Computed values

CuSiAsTe [R3m] by GGA-PBEsol → E$_{f}$ 0.02 eV atom⁻¹
BeSiBiSb [Cc] by GGA-PBEsol → transverse elastic wave velocity in the polycrystal 2.463 km/s, Debye temperature (elastic) 276.5 K
InGa$_{2}$N$_{3}$ [P3m1], (0001) plane strained biaxially by +2.4%, remaining dimensions unchanged by r²SCAN → strain energy 17.27 meV/atom, mean in-plane stress σ$_{∥}$ (positive = tensile) 8.672 GPa
tetragonal SrGaAlS4 [P4/nbm], on the lattice of SrGaAlSe4 by HSE → theoretical minimum direct band gap 3.601 eV
HgAl2PbBr4 [C2/m] by r2SCAN+SOC → average volume per atom 33.6 Å³ per atom
Ga$_{2}$Sb$_{4}$N$_{3}$As$_{3}$ [Pmm2], same cell size and shape as Ga$_{2}$Al$_{4}$N$_{3}$As$_{3}$ by revTPSS → theoretical bandgap energy 0.00 eV
CaZrCu$_{2}$ [P4/mmm], same cell size and shape as CaZrIr$_{2}$ by HSEsol → theoretical bandgap energy 0.00 eV
SnSi$_{4}$C$_{5}$ [Imm2] by r²SCAN → orientationally averaged effective hole mass (harmonic average) 0.576 mₑ, Voigt–Reuss–Hill shear modulus 171.8 GPa, isotropic Young's modulus in the Voigt–Reuss–Hill (VRH) scheme 403.1 GPa, ν$_{H}$ 0.173, hardness (Vickers, empirical estimate) 25.95 GPa
Ta$_{2}$WN$_{3}$ [Cm] by PET-OMAD-S (machine-learned potential) → E$_{f}$ -1.04 eV atom⁻¹
PbO$_{2}$ [Pnnm], under 4.5 GPa pressure by r²SCAN → softest optical mode frequency at q = 0 (negative if unstable) 81.96 cm^-1
La$_{2}$AuZn [Pm] by GGA-PBEsol → mean density of states in a window of roughly ±0.2 eV centred on E$_{F}$ 1.083 states/eV per atom, mean Fermi speed 2.395 10⁵ m/s, ħω_p (directional average) 3.081 eV, mean ρ$_{0}$ × λ over crystal directions 16.52 10⁻¹⁶ Ω m²
CaAu$_{2}$O$_{4}$ [I4$_{1}$/a] by r²SCAN → ρ 9.091 g/cm³, avg. NN distance r$_{NN}$ 2.072 Å, a-axis length 6.011 Å, cell parameter along the c axis 10.07 Å, ⟨d⟩ from the Ca site to its 8 NNs 2.502 Å [observed: a = 5.987, c = 10.043 Å (diffraction)]
Mg$_{2}$CdZnTe$_{3}$Se [Pmm2] by GGA-PBEsol → conduction-band effective mass 0.13 mₑ
Ca$_{2}$PbSnO$_{6}$ [P2$_{1}$/c] by HSE → theoretical bandgap energy 2.80 eV
trigonal Cu3CeBi2 [#164] by DFT-LDA → E$_{f}$ -0.05 eV atom⁻¹
PdZn2 [P-3m1] by GGA-PBEsol (remark: without LO-TO splitting) → highest phonon wavenumber at q = 0 (without LO–TO splitting) 203 cm^-1
CaScAs [P4/nmm] by DFT-LDA → average volume per atom 21.9 Å³ per atom
Ca$_{2}$AlSi [Amm2] by PET-MAD-S 1.6 (machine-learned potential) → softest optical mode frequency at q = 0 (negative if unstable) 155.7 cm^-1
LaY$_{3}$C$_{8}$ [Immm] by HSE → average volume per atom 14.6 Å³ per atom
Ga$_{3}$AlSbAs$_{3}$ [Pm] by PET-OMat-S (machine-learned potential) → longitudinal wave speed c$_{L}$ in a polycrystal 4.590 km/s, transverse elastic wave velocity in the polycrystal 2.699 km/s, Debye temperature (elastic) 303.7 K
MgCd$_{2}$Zn$_{3}$O$_{6}$ [R3] by PET-OMat-S (machine-learned potential) → compression modulus 107 GPa
AgCuGa$_{4}$ [P4/mmm] by r²SCAN → E$_{f}$ -0.02 eV atom⁻¹
RbKCaSnO4 [P2/m], -1.5% biaxial strain in the (001) plane by r2SCAN+rVV10+SOC → average volume per atom 14.8 Å³ per atom
WH [P6$_{3}$/mmc], -4.5% (0001) biaxial strain by GGA-PBEsol → theoretical bandgap energy 0.00 eV
Mn$_{3}$HgSe$_{2}$Te$_{2}$ [P3m1] by r²SCAN (remark: not the ground state) → total magnetic moment per atom 1.88 μB/atom
Al$_{2}$CN$_{2}$O$_{2}$ [P6$_{3}$/mmc] by HLE16 → conduction-band effective mass 1.81 mₑ
YScIn6 [P4/mmm] by MACE-MPA-0 (machine-learned potential) → Voigt–Reuss–Hill shear modulus 25.73 GPa, isotropic Young's modulus in the Voigt–Reuss–Hill (VRH) scheme 66.56 GPa, elastic constant C$_{11}$ 82.06 GPa, elastic constant C$_{12}$ 45.75 GPa, elastic constant C$_{13}$ 33.54 GPa, elastic constant C$_{33}$ 94.21 GPa
SrBiAsO$_{6}$ [P312], +2.4% (0001) biaxial strain by r2SCAN+D3(BJ) → strain energy 14.17 meV/atom, mean in-plane stress σ$_{∥}$ (positive = tensile) 6.596 GPa
ZnSe [P3m1], same cell size and shape as ZnS by GGA-PBEsol (remark: without LO-TO splitting) → highest phonon wavenumber at q = 0 (without LO–TO splitting) 294 cm^-1 [observed: unstrained ZnSe (zinc blende, F-43m): highest zone-centre phonon = 205 cm⁻¹ (powder, 300 K, Raman scattering)]
K$_{2}$NaRhI$_{4}$Br$_{2}$ [C2/m] by r²SCAN → ρ 3.826 g/cm³, avg. NN distance r$_{NN}$ 2.780 Å, a-axis length 13.17 Å, b 7.907 Å, cell parameter along the c axis 7.363 Å, cell angle beta (conventional cell) 99.27 degrees
Mg$_{2}$CdZnS$_{4}$ [I$\bar{4}$2m] by GGA-PBEsol → compression modulus 63 GPa
Sr$_{2}$Mg$_{2}$CdAgSn$_{4}$ [C222] by HSE → average volume per atom 27.5 Å³ per atom